Simulation summary

crystal; symmetry; case; method; result; experimental value
Ni; Fm3̄m, No. 225; -; PET-OMat-S (machine-learned potential); "VRH shear modulus G 93.11 GPa; modulus of elasticity (Hill average) 242.8 GPa; elastic stiffness c11 283.6 GPa; elastic stiffness c12 168.2 GPa; elastic stiffness c44 128.3 GPa; Poisson's ratio (Voigt–Reuss–Hill average) 0.304"; shear modulus 77 GPa, Young's modulus 207 GPa, C11 245 GPa (fcc), C12 155 GPa (single crystal, mean of published measurements), C44 130.9 GPa (single crystal, 4 K, 10 MHz pulse-echo), Poisson's ratio 0.3 (fcc, 298 K)
ScNiSb; F4̄3m, No. 216; in the LuNiSb lattice; DFT-r2SCAN; "VRH shear modulus G 60.16 GPa; modulus of elasticity (Hill average) 144.2 GPa; elastic stiffness c11 162.6 GPa; elastic stiffness c12 38.20 GPa; elastic stiffness c44 58.85 GPa"; -